1. CaTaO3 [Imma]: MACE-MPA-0 (machine-learned potential) formation enthalpy -2.98 eV/atom
2. KNa2P [Pmmn], -0.75% biaxial strain in the (001) plane: PET-OMAD-S (machine-learned potential) min. optical phonon freq. at Γ (imag. as negative) 58.48 1/cm
3. Ca2SF2 [P-3m1]: r²SCAN calculated lowest direct bandgap 4.053 eV
4. Co2C [Pnnm], +1.2% uniaxial strain along [100]: HSE calculated band gap 0.00 eV
5. AlInZnTe4 [I-4]: SCAN calculated band gap 1.39 eV
6. AgMg2GaO4 [I-42m], +2.25% shear strain between [001] and [100]: LDA E(ε) − E(0) 1.022 meV per atom, shear stress σs 1.159 GPa
7. Bi4AsPSe3S [Cm]: SOGGA11 atomic volume 24.4 A^3/atom
8. Ga3B4P7 [I-4m2], at 1.5 GPa: r²SCAN min. optical phonon freq. at Γ (imag. as negative) 85.97 1/cm
9. AlSc2 [I4/mmm]: r²SCAN basal-plane ρλ 13.02 10⁻¹⁶ Ω m², c-axis resistivity scaling figure of merit (ρ0λ) 16.14 10⁻¹⁶ Ω m²
10. CaFe2Si2 [I4/mmm]: r²SCAN min. optical phonon freq. at Γ (imag. as negative) 165.1 1/cm
11. Al2Ga4As5Sb [P3m1]: PET-OMat-S (machine-learned potential) min. optical phonon freq. at Γ (imag. as negative) 33.51 1/cm
12. ZrHfCSb [P63mc]: r2SCAN+rVV10 calculated band gap 0.00 eV
13. ordered Mg0.5Cd0.5Se [I41/amd]: HSE calculated band gap 1.02 eV
14. LiSbS [C2/m], at 3 GPa: GGA-PBEsol atomic volume 20.2 A^3/atom
15. SnCdO3 [Cmcm], on the lattice of SrSnO3: HSE (remark: without LO-TO splitting) maximum zone-center phonon frequency (no LO-TO splitting) 616 1/cm
16. ZrGe5N8 [R-3m]: GGA-PBEsol effective mass of electrons 0.18 m_0
17. Ag4CdCa [F-43m]: rSCAN DOS within ~0.2 eV of EF 0.467 states/eV per atom
18. ordered Mg0.375Hg0.125Zn0.5Te [P3m1]: PET-MAD-S 1.6 (machine-learned potential) formation enthalpy -0.71 eV/atom
19. ordered Zr0.25Hf0.75C [Pmmm]: r²SCAN DOS within ~0.2 eV of EF 0.121 states/eV per atom
20. ordered PbSe0.5Te0.5 [P-3m1]: TPSSh calculated band gap 1.46 eV [experimental value: PbSe0.5Te0.5 (alloy, Fm-3m): band gap = 0.3 eV (300 K, optical gap)]
21. α-MoTe2, +4.5% shear strain between [1-100] and [0001]: rVV10 min. optical phonon freq. at Γ (imag. as negative) 19.20 1/cm
22. MoZr2Si6 [C222]: GGA-PBEsol DOS within ~0.2 eV of EF 0.259 states/eV per atom, shear modulus (VRH average) 122.0 GPa, VRH-averaged elastic modulus E 292.6 GPa, Poisson's ratio νH in the Hill approximation 0.199, longitudinal wave velocity of the polycrystalline aggregate 7.722 km s⁻¹, aggregate shear-wave velocity VS 4.733 km s⁻¹
23. LaZnPO [R-3m], -1.5% uniaxial strain along [11-20]: HSE min. optical phonon freq. at Γ (imag. as negative) 78.18 1/cm
24. Sc2C [Pnnm]: HSE calculated band gap 0.00 eV
25. CsNbO3 [R3m], on the lattice of TlNbO3: HSE mean nearest-neighbour (NN) spacing 2.051 angstrom, average Cs-site bond length (12 nearest neighbors) 2.911 angstrom
26. SiBiTe3 [P-31m]: r2SCAN+rVV10 calculated lowest direct bandgap 1.045 eV [experimental value: SiBiTe3 (R-3): band gap = 0.25 eV (infrared absorption edge)]
27. naquite (FeSi), +1% biaxial strain in the (001) plane: HSE12 (remark: doubtful: the k-points may have missed a band edge, or a crossing of bands) calculated lowest direct bandgap 2.006 eV [experimental value: unstrained FeSi (cubic FeSi (B20), P213): smallest direct gap = 0.07 eV (single crystal, 7 K, spectroscopic ellipsometry)]
28. beta-SrCN2, at 8 GPa: GGA-PBEsol atomic volume 15.2 A^3/atom [experimental value: SrCN2 (R-3m) at ambient pressure: volume = 17.12 Å³/atom (293 K, diffraction)]
29. PN2F5 [P1], at 1.5 GPa: r2SCAN+D3(BJ) atomic volume 13.8 A^3/atom
30. ZnSr2O2I2 [C2/m]: GGA-PBEsol compression modulus 36 GPa
31. Cs2HgGeSe4 [I-42m]: B1WC calculated band gap 2.59 eV
32. Hg4S2SeTe [Cm]: MACE-MPA-0 (machine-learned potential) shear modulus (VRH average) 12.37 GPa, VRH-averaged elastic modulus E 33.63 GPa, Poisson's ratio νH in the Hill approximation 0.359, longitudinal wave velocity of the polycrystalline aggregate 2.778 km s⁻¹, aggregate shear-wave velocity VS 1.303 km s⁻¹, elastic-constant Debye temperature TD 139.7 K